DFT results

compound; symmetry; system; theory; remark; result; measured
Zr3C2N; P6322; (10-10) surface plane, 9.7 Å thick layer; r2SCAN+SOC; -; density of states within about 0.2 eV of the Fermi level 0.370 states/eV per atom; -
Se8S; P1; -; PBE+D3(BJ); -; formation energy 0.0 eV per atom; -
Ru3CoAl6; P3m1; neutral Co interstitial, 30-atom cell; DFT-PBEsol; -; largest shift of a host atom 0.037 Å; -
TaNbCN; R3m; neutral N vacancy, 28-atom cell, from the pure elements; DFT-r2SCAN; -; formation energy 1.7 eV; -
AgIn; P-6m2; (11-20) surface, 7.9 Å film; vdW-DF-cx; -; calculated band gap 0.0 eV; -
Ca4InAuN2; Amm2; -; DFT-PBEsol; -; "density 5.097 g/cm³; mean distance to the nearest neighbour 2.464 Å; lattice constant a 4.923 Å; lattice constant b 3.480 Å; lattice constant c 19.02 Å; mean distance from Au to its 13 nearest neighbours 3.390 Å"; -
TiWAlC; P-3m1; -; DFT-PBE; -; density of states within about 0.4 eV of the Fermi level 0.367 states/eV per atom; -
L12 Au3Li; -; (111) surface plane, 9.2 Å thick layer; DFT-PBEsol; -; "mean distance to the nearest neighbour 2.795 Å; distance between the film's outermost nuclei 7.333 Å; shortest distance between two atoms 2.771 Å"; -
NaBi3; P63/mmc; -; DFT-PBEsol; -; volume 29 Å³ per atom; -
W2Re2S7Se; Pm; -; PBE+D3(BJ); -; "density 8.237 g/cm³; mean distance to the nearest neighbour 2.401 Å; lattice constant a 5.497 Å; lattice constant b 3.144 Å; lattice constant c 12.31 Å; β of the conventional cell 98.53 °"; -
ScInN2; P4/mmm; Ge_N center (next to 2 In and 4 Sc), 1/16 substitution; DFT-PBEsol; doubtful: the moment doesn't fit the electron count, so bands are partly filled on this k-mesh; "net spin moment of the cell 0.539 μB; largest spin moment on one atom 0.044 μB"; -
YRu2Si2; I4/mmm; neutral Va_Si center, 25-atom host supercell; DFT-PBEsol; -; "mean outward shift of the defect site's first shell of neighbours -0.127 Å; largest shift of a host atom 0.134 Å"; -
Ir3Pt; P63/mmc; (0001) surface plane, 6.7 Å thick layer; DFT-r2SCAN; -; work function 5.6 eV; -
Ti2N; R-3m; (11-20) surface plane, 7.5 Å thick layer; DFT-PBE; -; density of states within about 0.2 eV of the Fermi level 0.980 states/eV per atom; -
Ga8Se5S3; Cm; freestanding sheet, 2L; PBE+D3(BJ); doubtful; ionization energy 5.7 eV; -
hexagonal Gd2O3; P-3m1; N substituting for O (4-fold site), 5.56% N; DFT (LDA); -; "lattice constant a 3.686 Å; lattice constant c 5.730 Å; mean distance from the doped site to its 4 nearest neighbours 2.240 Å; change in volume per atom 0.051 %"; -
CuPt-ordered GaAlAs2; R3m; (11-20) surface, 4.0 Å film; DFT-PBEsol; -; ionization energy 5.5 eV; -
AgCuS; Cmcm; (010) surface, 13.4 Å film; DFT-HSE06; -; calculated smallest direct gap 1.636 eV; bulk AgCuS (room-temperature orthorhombic (beta), Cmc21): band gap = 0.9 eV (optical diffuse reflectance)
InSb; -; -; DFT-PBE; doubtful: the k-mesh, or the interpolation on it, may be too coarse; "longitudinal speed of sound in a polycrystal 3.252 km/s; transverse speed of sound in a polycrystal 1.643 km/s; elastic Debye temperature 164.8 K"; longitudinal speed of sound = 3.66 km/s (298 K), transverse speed of sound = 1.91 km/s (293 K), Debye temperature = 203 K (referred to 0 K)
In2Al3P4As; Imm2; (100) surface plane, 8.0 Å thick layer; HSE06@PBE; -; calculated smallest direct gap 2.055 eV; -
L12 VIr3; -; -; DFT-PBEsol; -; formation energy -0.5 eV per atom; -
Ga2BP3; Cc; neutral P vacancy (site 1 of 3), 36-atom cell, from the pure elements; PET-OMat-S (machine-learned potential); -; formation energy 2.7 eV; -
MgZn3O4; Cmc21; -; DFT-r2SCAN; -; electron effective mass 0.25 electron masses; -
WMo; Cmmm; -; PW91; -; "density of states within about 0.2 eV of the Fermi level 0.551 states/eV per atom; mean Fermi velocity 7.595 10⁵ m/s"; -
In2Ga3P5; Imm2; (100) surface plane, 8.0 Å thick layer; DFT-PBE; -; calculated band gap 1.4 eV; Ga0.6In0.4P (alloy, F-43m): optical gap = 1.85 eV (continuous film 3-3.5 nm thick on GaP(111), ion-implanted and annealed, light absorption edge extrapolation)
LaNbO4; I41/a; (001) surface, 8.6 Å film; DFT-PBEsol; -; calculated smallest direct gap 3.958 eV; bulk LaNbO4 (monoclinic fergusonite, C2/c): band gap = 4.35 eV (powder, UV-vis diffuse reflectance)
YScSi2O7; C2; -; MACE-MPA-0 (machine-learned potential); -; elastic Debye temperature 598.9 K; -
MoSi2-type Au2Al; I4/mmm; (001) surface plane, 13.1 Å thick layer; DFT-PBEsol; -; surface energy 1.5 J/m²; -
BeCd2ZnSe4; Pm; -; DFT-PBE; -; "lattice constant a 6.843 Å; lattice constant b 4.093 Å; lattice constant c 7.098 Å; density 5.138 g/cm³; mean distance to the nearest neighbour 2.419 Å; mean distance from Zn to its 4 nearest neighbours 2.537 Å"; -
ferroelectric LiNbO3; -; (11-20) surface plane, 7.6 Å thick layer; HSE06@PBE; -; ionization energy 8.3 eV; -
Fe2AsPTe6; -; sheet; DFT-PBE; doubtful; work function 4.7 eV; -
MgZnO2; C2/m; neutral Mg vacancy, 48-atom cell, from the pure elements; DFT (LDA); doubtful: it includes the strain energy of another functional's geometry; formation energy 8.2 eV; -